Calculated properties

| compound | space group | system | theory | remark | result | measured |
|---|---|---|---|---|---|---|
| GaAl₃O₆ | R3, rhombohedral | uniaxial strain ε = -2% along [112̄0] | HSE06@PBE | - | computed band gap 6.74 eV | GaAl3O6 (alloy, R-3c): band gap 7.88 eV (film, XPS energy-loss onset) |
| Pt₆Ge₂Si | P6̄, hexagonal | - | r2SCAN+SOC | doubtful: it includes the strain energy of another functional's geometry | energy of formation -0.40 eV/atom | - |